monoclinic Ca$_2$N$_2$F (C2/c, monoclinic)
functional: PET-MAD-S 1.6 (machine-learned potential)
bulk modulus K: 67 GPa

tetragonal NbNiPd intermetallic (I4mm, tetragonal)
functional: HSE06
bulk modulus K: 214 GPa

NaLiMgS2 (P3m1)
functional: PET-OMat-S (machine-learned potential)
bulk modulus K: 36 GPa

tetragonal MoRh intermetallic (P4/mmm, tetragonal)
functional: PET-OMAD-S (machine-learned potential)
bulk modulus K: 264 GPa

tetragonal ScTiIrGa intermetallic (P4mm, tetragonal)
functional: HSE06
bulk modulus K: 139 GPa

Ta4CN (I-4m2)
functional: SevenNet-l3i5 (machine-learned potential)
bulk modulus K: 229 GPa

rhombohedral potassium rhodium oxide (KRhO$_2$) (R3m, rhombohedral)
functional: MACE-MPA-0 (machine-learned potential)
bulk modulus K: 99 GPa

BaSr2ZrAl2O9 (P-3m1)
functional: MACE-MPA-0 (machine-learned potential)
bulk modulus K: 145 GPa

tetragonal YCuOS (P4/nmm, tetragonal)
functional: PBEsol
bulk modulus K: 102 GPa

hexagonal lanthanum palladium gallium arsenide (La$_2$Pd$_2$GaAs) (P-6m2, hexagonal)
functional: PET-OMAD-S (machine-learned potential)
bulk modulus K: 81 GPa

rhombohedral Be$_2$Mg$_2$Se$_3$Te (R3m, rhombohedral)
functional: PET-MAD-S 1.6 (machine-learned potential)
bulk modulus K: 50 GPa

orthorhombic MgGaPO (Pca2$_1$, orthorhombic)
functional: MACE-MPA-0 (machine-learned potential)
bulk modulus K: 81 GPa

MgSrRh4 (F-43m)
functional: PET-OMAD-S (machine-learned potential)
bulk modulus K: 147 GPa

orthorhombic CaHAs (Pnma, orthorhombic)
functional: PBEsol
bulk modulus K: 43 GPa

orthorhombic VNi$_5$ intermetallic (Cmmm, orthorhombic)
functional: PBEsol
bulk modulus K: 238 GPa

NbVPt8 (Cmmm)
functional: PBEsol
bulk modulus K: 273 GPa

tetragonal Ag$_4$I$_3$Br (I-42m, tetragonal)
functional: PBEsol
bulk modulus K: 35 GPa

cubic BaSc$_2$Mg intermetallic (Fm-3m, cubic)
functional: PET-OMat-S (machine-learned potential)
bulk modulus K: 29 GPa

TiNb3Ru (R3m)
functional: HSE06
bulk modulus K: 198 GPa

tetragonal W$_2$IrCo intermetallic (P4/mmm, tetragonal)
functional: PET-OMat-S (machine-learned potential)
bulk modulus K: 297 GPa

trigonal In$_2$Al$_4$N$_3$As$_3$ (P3m1, trigonal)
functional: MACE-MPA-0 (machine-learned potential)
bulk modulus K: 89 GPa

orthorhombic YHS$_2$ (Pmn2$_1$, orthorhombic)
functional: rVV10
bulk modulus K: 30 GPa

tetragonal beryllium copper aluminum sulfide (Be$_2$CuAlS$_4$) (I-42m, tetragonal)
functional: PBEsol
bulk modulus K: 94 GPa

K2NiF4-type dicalcium silicate
functional: PBEsol
bulk modulus K: 167 GPa
measured: Ca2SiO4 (P21/c): bulk modulus = 103 GPa (powder)

trigonal rubidium silver selenide (RbAg$_3$Se$_2$) (P-3m1, trigonal)
functional: PBEsol
bulk modulus K: 13 GPa

LaAu2ZnAl2 (P-3m1)
functional: PBEsol
bulk modulus K: 97 GPa

NbCo3Si4 (R3)
functional: PBEsol
bulk modulus K: 193 GPa

rhombohedral calcium palladium gallium germanide (CaPdGaGe) (R3m, rhombohedral)
functional: PET-MAD-S 1.6 (machine-learned potential)
bulk modulus K: 70 GPa

monoclinic cesium indium bromide (CsInBr$_2$) (C2/c, monoclinic)
functional: PET-OMat-S (machine-learned potential)
remark: doubtful: it relaxed to a cell whose proportions differ from the given one's by over 8%
bulk modulus K: 7 GPa

La6SnSiC2 (Fm-3m)
functional: PBEsol
bulk modulus K: 66 GPa

Mg6CdZnTe8 (P4/mmm)
functional: MACE-MPA-0 (machine-learned potential)
bulk modulus K: 43 GPa

trigonal beryllium zinc sulfide (BeZn$_5$S$_6$) (P3m1, trigonal)
functional: PBEsol
bulk modulus K: 81 GPa